Computed values

We ran MACE-MPA-0 (machine-learned potential) on Ag2B2SeTe3 (C2) and found that its G_Hill is 10.41 GPa, its isotropic Young's modulus in the Voigt–Reuss–Hill (VRH) scheme is 29.19 GPa, its Voigt-Reuss-Hill Poisson ratio ν_VRH is 0.402, its polycrystalline P-wave velocity is 3.201 km/s, its transverse sound velocity vt of the polycrystalline aggregate is 1.297 km/s and its Debye temperature ΘD from the average sound velocity is 152.8 K.

When cadmium gallate (CdGa2O4) (P-42m) is calculated with PET-OMAD-S (machine-learned potential), the G_Hill is 22.35 GPa, the isotropic Young's modulus in the Voigt–Reuss–Hill (VRH) scheme is 62.17 GPa, the second-order elastic constant C11 is 107.9 GPa, the second-order elastic constant C12 is 103.8 GPa, the second-order elastic constant C13 is 68.31 GPa and the second-order elastic constant C33 is 159.9 GPa.

When ScYN2 (Cmmm) is calculated with PBEsol, the G_Hill is 137.7 GPa, the isotropic Young's modulus in the Voigt–Reuss–Hill (VRH) scheme is 331.5 GPa, the Voigt-Reuss-Hill Poisson ratio ν_VRH is 0.204, the polycrystalline P-wave velocity is 8.398 km/s, the transverse sound velocity vt of the polycrystalline aggregate is 5.122 km/s and the Debye temperature ΘD from the average sound velocity is 719.8 K.

We ran PET-MAD-S 1.6 (machine-learned potential) on K2Na4BiAs (Pmm2) and found that its G_Hill is 8.94 GPa, its isotropic Young's modulus in the Voigt–Reuss–Hill (VRH) scheme is 22.13 GPa, its Voigt-Reuss-Hill Poisson ratio ν_VRH is 0.238, its polycrystalline P-wave velocity is 2.979 km/s, its transverse sound velocity vt of the polycrystalline aggregate is 1.747 km/s and its Debye temperature ΘD from the average sound velocity is 181.3 K.

We ran PET-MAD-S 1.6 (machine-learned potential) on ScAuS2 (R-3m) and found that its G_Hill is 17.37 GPa, its isotropic Young's modulus in the Voigt–Reuss–Hill (VRH) scheme is 48.01 GPa, its second-order elastic constant C11 is 83.30 GPa, its second-order elastic constant C12 is 29.54 GPa, its second-order elastic constant C13 is 54.42 GPa and its second-order elastic constant C33 is 267.7 GPa.

We ran SevenNet-0 (machine-learned potential) on Mg2CdZnSe2S2 (Cm) and found that its G_Hill is 18.13 GPa, its isotropic Young's modulus in the Voigt–Reuss–Hill (VRH) scheme is 48.62 GPa, its frequency of the highest optical mode at Γ in the computed cell is 298.0 1/cm, its ΔE_mix vs. Cm Mg2CdZnSe4 and Cm Mg2CdZnS4 is 0.400 meV per atom, its Voigt-Reuss-Hill Poisson ratio ν_VRH is 0.341 and its polycrystalline P-wave velocity is 4.478 km/s.

We ran PET-OMAD-S (machine-learned potential) on GaAl2BAs4 (Amm2) and found that its G_Hill is 41.46 GPa, its isotropic Young's modulus in the Voigt–Reuss–Hill (VRH) scheme is 105.2 GPa, its Voigt-Reuss-Hill Poisson ratio ν_VRH is 0.268, its Vickers hardness (empirical model) is 6.261 GPa, its polycrystalline P-wave velocity is 5.446 km/s and its transverse sound velocity vt of the polycrystalline aggregate is 3.065 km/s.

When MgAg2SiSe4 (I-4) is calculated with PET-MAD-S 1.6 (machine-learned potential), the G_Hill is 13.81 GPa, the isotropic Young's modulus in the Voigt–Reuss–Hill (VRH) scheme is 37.96 GPa, the second-order elastic constant C11 is 63.99 GPa, the second-order elastic constant C12 is 46.00 GPa, the second-order elastic constant C13 is 43.93 GPa and the second-order elastic constant C33 is 59.21 GPa.

When YBi3S4Se2 (Pm) is calculated with PET-OMAD-S+D3(BJ) (machine-learned potential), the G_Hill is 23.84 GPa, the isotropic Young's modulus in the Voigt–Reuss–Hill (VRH) scheme is 59.74 GPa, the frequency of the highest optical mode at Γ in the computed cell is 270.8 1/cm, the ΔE_mix vs. R-3m Bi2S2Se and R-3m Y2S2Se is 11.45 meV per atom and the Voigt-Reuss-Hill Poisson ratio ν_VRH is 0.253.

We ran PET-OMAD-S (machine-learned potential) on CdSnBi2 (I-42d) and found that its G_Hill is 11.13 GPa, its isotropic Young's modulus in the Voigt–Reuss–Hill (VRH) scheme is 30.24 GPa, its second-order elastic constant C11 is 44.32 GPa, its second-order elastic constant C12 is 31.80 GPa, its second-order elastic constant C13 is 30.99 GPa and its second-order elastic constant C33 is 45.24 GPa.

When Sc2SnC (R-3m) is calculated with SevenNet-0 (machine-learned potential), the G_Hill is 34.38 GPa, the isotropic Young's modulus in the Voigt–Reuss–Hill (VRH) scheme is 91.07 GPa, the second-order elastic constant C11 is 132.3 GPa, the second-order elastic constant C12 is 57.39 GPa, the second-order elastic constant C13 is 60.24 GPa and the second-order elastic constant C33 is 162.2 GPa.

When MgCdO2 (Pmmn) is calculated with PET-MAD-S 1.6 (machine-learned potential), the G_Hill is 76.01 GPa, the isotropic Young's modulus in the Voigt–Reuss–Hill (VRH) scheme is 194.8 GPa, the energy difference ΔE with respect to the R-3m phase is 10.07 meV per atom, the Voigt-Reuss-Hill Poisson ratio ν_VRH is 0.281, the polycrystalline P-wave velocity is 6.332 km/s and the transverse sound velocity vt of the polycrystalline aggregate is 3.494 km/s.

When In2Ga2AlSb5 (R3m) is calculated with PBEsol, the G_Hill is 24.39 GPa, the isotropic Young's modulus in the Voigt–Reuss–Hill (VRH) scheme is 62.46 GPa, the second-order elastic constant C11 is 82.78 GPa, the second-order elastic constant C12 is 32.01 GPa, the second-order elastic constant C13 is 26.57 GPa and the second-order elastic constant C33 is 91.23 GPa.

When CuSbSn (F-43m) is calculated with r2SCAN, the G_Hill is 14.48 GPa, the isotropic Young's modulus in the Voigt–Reuss–Hill (VRH) scheme is 40.56 GPa, the second-order elastic constant C11 is 120.0 GPa, the second-order elastic constant C12 is 41.73 GPa, the second-order elastic constant C44 is 6.32 GPa and the Voigt-Reuss-Hill Poisson ratio ν_VRH is 0.400.

When Mg3Cd2ZnSe6 (P3m1) is calculated with PET-OMat-S+D3(BJ) (machine-learned potential), the G_Hill is 15.33 GPa, the isotropic Young's modulus in the Voigt–Reuss–Hill (VRH) scheme is 41.76 GPa, the second-order elastic constant C11 is 71.12 GPa, the second-order elastic constant C12 is 42.33 GPa, the second-order elastic constant C13 is 36.30 GPa and the second-order elastic constant C33 is 82.26 GPa.

When InGaSe2 (P-1) is calculated with PBEsol, the G_Hill is 9.79 GPa, the isotropic Young's modulus in the Voigt–Reuss–Hill (VRH) scheme is 25.63 GPa, the frequency of the highest optical mode at Γ in the computed cell is 275.5 1/cm, the Voigt-Reuss-Hill Poisson ratio ν_VRH is 0.309, the polycrystalline P-wave velocity is 2.530 km/s and the transverse sound velocity vt of the polycrystalline aggregate is 1.331 km/s.

We ran WC on NaLi2N (I-4m2) and found that its G_Hill is 19.70 GPa, its isotropic Young's modulus in the Voigt–Reuss–Hill (VRH) scheme is 49.77 GPa and its Voigt-Reuss-Hill Poisson ratio ν_VRH is 0.263.

When Al6As5Sb (C222) is calculated with PET-OMAD-S+D3(BJ) (machine-learned potential), the G_Hill is 34.87 GPa, the isotropic Young's modulus in the Voigt–Reuss–Hill (VRH) scheme is 89.50 GPa, the Voigt-Reuss-Hill Poisson ratio ν_VRH is 0.283, the Vickers hardness (empirical model) is 5.266 GPa, the polycrystalline P-wave velocity is 5.415 km/s and the transverse sound velocity vt of the polycrystalline aggregate is 2.978 km/s.

When SrMnRhAs2 (F222) is calculated with SevenNet-0 (machine-learned potential), the G_Hill is 19.89 GPa, the isotropic Young's modulus in the Voigt–Reuss–Hill (VRH) scheme is 52.76 GPa, the Voigt-Reuss-Hill Poisson ratio ν_VRH is 0.326, the polycrystalline P-wave velocity is 3.440 km/s, the transverse sound velocity vt of the polycrystalline aggregate is 1.747 km/s and the Debye temperature ΘD from the average sound velocity is 214.2 K.

We ran MEAM (force field) on CrNi4 (I4/m) and found that its G_Hill is 79.50 GPa, its isotropic Young's modulus in the Voigt–Reuss–Hill (VRH) scheme is 208.9 GPa, its second-order elastic constant C11 is 272.0 GPa, its second-order elastic constant C12 is 131.5 GPa, its second-order elastic constant C13 is 157.5 GPa and its second-order elastic constant C33 is 245.1 GPa.

When Ti3Nb2Pd (P4/mmm) is calculated with PET-MAD-S 1.6 (machine-learned potential), the G_Hill is 32.73 GPa, the isotropic Young's modulus in the Voigt–Reuss–Hill (VRH) scheme is 90.36 GPa, the second-order elastic constant C11 is 164.6 GPa, the second-order elastic constant C12 is 136.7 GPa, the second-order elastic constant C13 is 96.59 GPa and the second-order elastic constant C33 is 154.9 GPa.

We ran MACE-MPA-0 (machine-learned potential) on barium metatantalate (BaTa2O6) (C2/m) and found that its G_Hill is 43.86 GPa, its isotropic Young's modulus in the Voigt–Reuss–Hill (VRH) scheme is 112.5 GPa, its Voigt-Reuss-Hill Poisson ratio ν_VRH is 0.282, its polycrystalline P-wave velocity is 4.612 km/s, its transverse sound velocity vt of the polycrystalline aggregate is 2.539 km/s and its Debye temperature ΘD from the average sound velocity is 333.4 K.

We ran PET-MAD-S 1.6 (machine-learned potential) on InGa4AlAs6 (P3m1) and found that its G_Hill is 36.78 GPa, its isotropic Young's modulus in the Voigt–Reuss–Hill (VRH) scheme is 92.29 GPa, its second-order elastic constant C11 is 115.5 GPa, its second-order elastic constant C12 is 41.94 GPa, its second-order elastic constant C13 is 27.77 GPa and its second-order elastic constant C33 is 138.8 GPa.

In experiments on Mg2Ge (Fm-3m), the shear modulus is 46.9 GPa (single crystal, isotropic average of measured single-crystal elastic constants), the C11 is 117.9 GPa (sound velocities), the C12 is 23 GPa (single crystal, 298 K, adiabatic) and the C44 is 46.5 GPa. We ran r2SCAN on cubic magnesium germanide and found that its G_Hill is 50.13 GPa, its isotropic Young's modulus in the Voigt–Reuss–Hill (VRH) scheme is 116.2 GPa, its second-order elastic constant C11 is 125.7 GPa, its second-order elastic constant C12 is 22.32 GPa, its second-order elastic constant C44 is 49.13 GPa and its Voigt-Reuss-Hill Poisson ratio ν_VRH is 0.159.